Computed values

zinc-blende AlP (space group F-43m) by HSE (remark: without LO-TO splitting) → highest phonon wavenumber at q = 0 (without LO–TO splitting) 443 cm⁻¹; vs lab value: zone-centre TO phonon = 54.5 meV (zincblende)
Co3Al2Si3O12 (space group Ia-3d) by LAK → computed minimum direct band gap 2.49 eV
GaVCo₂ (space group Fm3̄m, no. 225) by r²SCAN → ΔE_f -0.32 eV/atom; vs lab value: formation enthalpy = -113 kJ/mol (at 298 K, by direct synthesis calorimetry)
HfB₂O₅ (space group P2₁/c, no. 14) by PET-MAD, Reuss's bound at 300 K, on a structure that the potential relaxed and DFT didn't → bulk modulus B_0 222 GPa; vs lab value: bulk modulus = 223 GPa (single crystal, synchrotron single-crystal X-ray diffraction in a diamond anvil cell)
ferric selenite (space group P6₃/m, no. 176) by vdW-DF3-opt2 → ΔE_f -1.01 eV/atom; vs lab value: Fe2(SeO3)3 (phase not stated): formation enthalpy = -1706.2 kJ/mol (298 K)
calcite-type iron borate (space group R3̄c, no. 167), on the r2SCAN+U structure by PBEsol-1/2 → computed bandgap 2.01 eV
tremolite Ca₂Mg₅Si₈O₂₄H₂ by HSE → ΔE_f -2.87 eV/atom; vs lab value: formation enthalpy = -12360 kJ/mol, or -3.1245 eV/atom (298 K)
Cs₂W₃O₁₂Te (space group P6₃, no. 173) by r2SCAN+rVV10 → ΔE_f -2.23 eV/atom